SrIrF6·2H2O (P21/c): theory against experiment

### Volume
| source | value | notes |
|---|---|---|
| DFT (r2SCAN) | 11.54 Å³/atom | calculated |
| lab | 11.71 Å³/atom | 296 K, diffraction |